GGA-PBEsol run on tetragonal PbTiO3 (P4mm) finished: lattice constant a = 3.875 Å, lattice constant c = 4.206 Å, density = 7.968 g/cm³, mean distance to the nearest neighbour = 1.996 Å, shortest distance from Pb to its first shell of neighbours = 2.496 Å, longest distance from Pb to its first shell of neighbours = 2.786 Å [experiment: a = 3.902, c = 4.156 Å (tetragonal perovskite, single crystal, 298 K, neutron diffraction), density 7.82 g/cm³ (macedonite, tetragonal, natural mineral)]
GGA-PBE run on RuPtNi2Si4 (Pm) finished: lattice constant a = 5.522 Å, lattice constant b = 3.197 Å, lattice constant c = 6.089 Å, density = 8.124 g/cm³, mean distance to the nearest neighbour = 2.355 Å, β of the conventional cell = 90.08 °
GGA-PBEsol run on AlNbO4 (P2_1/c), at 6 GPa finished: lattice constant a = 4.778 Å, lattice constant b = 4.829 Å, lattice constant c = 4.787 Å, density = 5.532 g/cm³, mean distance to the nearest neighbour = 1.899 Å, shortest distance from O to its first shell of neighbours = 1.852 Å
GGA-PBEsol run on VO2(B) (C2/m), -3% uniaxial strain along [100] finished: lattice constant a = 11.52 Å, lattice constant b = 3.736 Å, lattice constant c = 6.378 Å, density = 4.183 g/cm³, mean distance to the nearest neighbour = 1.805 Å, shortest distance from O to its first shell of neighbours = 1.696 Å [experiment: VO2 (C2/m): a = 12.03, b = 3.69, c = 6.42 Å (powder, on the paper's own axes); unstrained VO2 (VO2(B), C2/m): density 4.05 g/cm³]
GGA-PBEsol run on ZrSi2O6 (C222), -3% biaxial strain in the (100) plane finished: lattice constant a = 5.341 Å, lattice constant b = 9.622 Å, lattice constant c = 5.831 Å, density = 2.698 g/cm³, mean distance to the nearest neighbour = 1.652 Å, shortest distance from Si to its first shell of neighbours = 1.616 Å
PBE+U run on Sr2MnGa2O6 (Cmce) finished: lattice constant a = 6.458 Å, lattice constant b = 11.30 Å, lattice constant c = 9.745 Å
GGA-PBE run on CuCoP (P-62m) finished: lattice constant a = 6.283 Å, lattice constant c = 3.022 Å, density = 7.401 g/cm³, mean distance to the nearest neighbour = 2.295 Å
GGA-PBE run on TaNbO5 (P21/m) finished: lattice constant a = 3.870 Å, lattice constant b = 7.754 Å, lattice constant c = 6.824 Å, density = 5.952 g/cm³, mean distance to the nearest neighbour = 1.931 Å, β of the conventional cell = 105.4 °
GGA-PBEsol run on γ-SnF2 (P41212), +1.5% uniaxial strain along [001] finished: lattice constant a = 5.031 Å, lattice constant c = 8.305 Å, density = 4.951 g/cm³, mean distance to the nearest neighbour = 2.124 Å, shortest distance from F to its first shell of neighbours = 2.124 Å, longest distance from F to its first shell of neighbours = 2.319 Å [experiment: unstrained SnF2 (monoclinic, C2/c): density 4.85 g/cm³]
GGA-PBE run on TaW2 (Fmmm), +1.5% biaxial strain in the (001) plane finished: lattice constant a = 3.264 Å, lattice constant b = 4.642 Å, lattice constant c = 13.43 Å, density = 17.90 g/cm³, mean distance to the nearest neighbour = 2.743 Å, shortest distance from Ta to its first shell of neighbours = 2.798 Å
GGA-PBEsol run on β-Si3N4 finished: lattice constant a = 7.627 Å, lattice constant c = 2.911 Å, density = 3.177 g/cm³, mean distance to the nearest neighbour = 1.737 Å, shortest distance from Si to its first shell of neighbours = 1.734 Å, longest distance from Si to its first shell of neighbours = 1.741 Å [experiment: a = 7.606 Å (β), density 3.2 g/cm³ (ceramic, hot-pressed, >95% Si3N4)]
PBE+U run on K3Mn2FeF9 (P63/mmc) finished: lattice constant a = 6.073 Å, lattice constant c = 14.81 Å
GGA-PBE run on WNiAu (P6_3/mmc) finished: lattice constant a = 4.372 Å, lattice constant c = 5.245 Å
r2SCAN meta-GGA run on GeSi5 (Cm), +2.4% biaxial strain in the (001) plane finished: lattice constant a = 11.04 Å, lattice constant b = 3.947 Å, lattice constant c = 12.58 Å, density = 2.581 g/cm³, mean distance to the nearest neighbour = 2.382 Å, shortest distance from Ge to its first shell of neighbours = 2.420 Å
GGA-PBE run on HoTiCo11 (Imm2) finished: lattice constant a = 4.665 Å, lattice constant b = 8.324 Å, lattice constant c = 8.304 Å
GGA-PBEsol run on Gd2Mo2O7 (Fd-3m) finished: lattice constant a = 10.29 Å, density = 7.537 g/cm³, mean distance to the nearest neighbour = 2.076 Å [experiment: a = 10.348 Å (300 K, neutron powder diffraction)]
r2SCAN meta-GGA run on Cd3ZnHgSeTe4 (C222) finished: lattice constant a = 6.398 Å, lattice constant b = 31.81 Å, lattice constant c = 6.398 Å, density = 6.082 g/cm³, mean distance to the nearest neighbour = 2.703 Å
GGA-PBE run on CdSn3S4 (R-3m), +1.5% uniaxial strain along [0001] finished: lattice constant a = 4.068 Å, lattice constant c = 40.36 Å, density = 5.139 g/cm³, mean distance to the nearest neighbour = 2.873 Å, shortest distance from Cd to its first shell of neighbours = 2.799 Å, longest distance from Cd to its first shell of neighbours = 2.799 Å
GGA-PBE run on Al3PAs2 (P3m1) finished: lattice constant a = 3.999 Å, lattice constant c = 19.59 Å, density = 3.204 g/cm³, mean distance to the nearest neighbour = 2.431 Å
GGA-PBE run on MgCd2Zn2S5 (R3m) finished: lattice constant a = 4.012 Å, lattice constant c = 49.56 Å, density = 3.894 g/cm³, mean distance to the nearest neighbour = 2.422 Å, shortest distance from S to its first shell of neighbours = 2.348 Å, longest distance from S to its first shell of neighbours = 2.557 Å
GGA-PBE run on TlInClBr (P4mm), -1% uniaxial strain along [001] finished: lattice constant a = 3.974 Å, lattice constant c = 7.938 Å, density = 5.756 g/cm³, mean distance to the nearest neighbour = 3.286 Å, shortest distance from Cl to its first shell of neighbours = 3.247 Å, longest distance from Cl to its first shell of neighbours = 3.979 Å
GGA-PBE run on Ni3CuAl (P2_13) finished: lattice constant a = 6.152 Å
GGA-PBE run on MnPO4 (Cmcm), -2% biaxial strain in the (001) plane finished: lattice constant a = 5.182 Å, lattice constant b = 7.648 Å, lattice constant c = 6.620 Å, density = 3.795 g/cm³, mean distance to the nearest neighbour = 1.599 Å, shortest distance from P to its first shell of neighbours = 1.536 Å [experiment: unstrained MnPO4 (purpurite, Pnma): density 3.4 g/cm³]
GGA-PBE run on MgCdSn2O6 (R3), +0.75% biaxial strain in the (11-20) plane finished: lattice constant a = 5.478 Å, lattice constant c = 14.76 Å, density = 6.147 g/cm³, mean distance to the nearest neighbour = 2.096 Å, shortest distance from Mg to its first shell of neighbours = 2.102 Å, longest distance from Mg to its first shell of neighbours = 2.259 Å